First-principles data

Formula & Space group & System & Functional & Cell volume per atom [Å³ per atom] & experiment \\
\hline
silicon carbide & P3m1, #156 & at 2.5 GPa & PET-MAD-S 1.6 (machine-learned potential) & 10.2 & SiC (R3m) at ambient pressure: volume = 10.36 Å³/atom (diffraction) \\
Ge$_3$Si & P$\bar{4}$m2, #115 & -1.5% equibiaxial strain in (001) & PBEsol & 21.6 & - \\
YBi$_2$O$_4$Cl & P4/mmm, #123 & - & revTPSS & 16.6 & volume = 16.46 Å³/atom (diffraction) \\
NbVFe2Sb2 & P-4m2 & - & LDA & 15.9 & - \\
cubic Li3Bi & Fm-3m & - & PBEsol & 18.3 & - \\
SiGeO4 & I41md & - & r2SCAN & 8.6 & - \\
BaSrCd4As4 & C2/m & - & PBEsol & 26.0 & - \\
Ca3GeAs & Pm-3m & - & PBE & 33.4 & - \\
vacancy-ordered double perovskite Cs2PbCl6 & Fm-3m & - & r2SCAN & 32.5 & volume = 31.39 Å³/atom (diffraction) \\
AlB2-type hafnium diboride & P6/mmm, #191 & - & r2SCAN & 9.9 & volume = 9.90 Å³/atom (diffraction) \\
zinc-blende indium phosphide & - & at 6 GPa & Vashishta (force field) & 23.6 & InP (F-43m) at ambient pressure: volume = 25.41 Å³/atom (diffraction) \\
NaAlSi & P4/nmm, #129 & +2% equibiaxial strain in (001) & PBE+D3(BJ) & 20.5 & unstrained NaAlSi (P4/nmm): volume = 21.03 Å³/atom (diffraction) \\